Simulation summary

Formula, Symmetry, System, experiment, Functional, Remark, Result
TiSi3C4, P3m1, -, -, PBEsol, -, lattice constant a 3.135 Å; lattice constant c 10.31 Å; density 3.408 g/cm³; mean distance to the nearest neighbour 1.901 Å; shortest distance between two atoms 1.864 Å
Zn6WTeN8, Pm, -, -, r2SCAN, -, lattice constant a 5.349 Å; lattice constant b 6.548 Å; lattice constant c 5.670 Å; β of the conventional cell 90.05 °
ordered Mg0.5Zn0.5Se, P3m1, -, -, PBEsol, -, lattice constant a 4.086 Å; lattice constant c 6.712 Å; density 4.238 g/cm³; mean distance to the nearest neighbour 2.475 Å; shortest distance between two atoms 2.443 Å
LiMnNbO4, P4322, -, "a = 6.186, c = 8.531 Å (powder, X-ray diffraction)", PBE, -, lattice constant a 6.153 Å; lattice constant c 8.697 Å
ScAlIn2O6, R3, "Y substituting for Al (Y_Al), on 1 of 4 sublattice sites", -, PBEsol, -, lattice constant a 5.342 Å; lattice constant c 14.22 Å; mean distance from the doped site to its 6 nearest neighbours 2.215 Å; change in volume per atom 3.647 %
Si4GeC3, P-43m, -, -, PBE, -, lattice constant a 4.699 Å
LiAuCu, Imma, -, -, PBE, -, lattice constant a 4.919 Å; lattice constant b 5.511 Å; lattice constant c 7.257 Å
Co3NiSi8, Pmmm, -, -, PBE, -, lattice constant a 3.785 Å; lattice constant b 5.380 Å; lattice constant c 7.601 Å
Ge3N4, I-43d, -, -, PBEsol, -, lattice constant a 6.813 Å
ordered HgS0.5Se0.5, P3m1, -, -, PBEsol, -, lattice constant a 4.251 Å; lattice constant c 20.89 Å
Sn2GeSiO8, C2, -, -, r2SCAN, doubtful: two programs disagree under PBEsol, lattice constant a 7.124 Å; lattice constant b 7.115 Å
Ti2CrCN2, P-3m1, "B substituting for C (B_C), on 1 of 4 sublattice sites", -, PBEsol, -, lattice constant a 2.999 Å; lattice constant c 7.165 Å; mean distance from the doped site to its 6 nearest neighbours 2.156 Å; change in volume per atom 1.035 %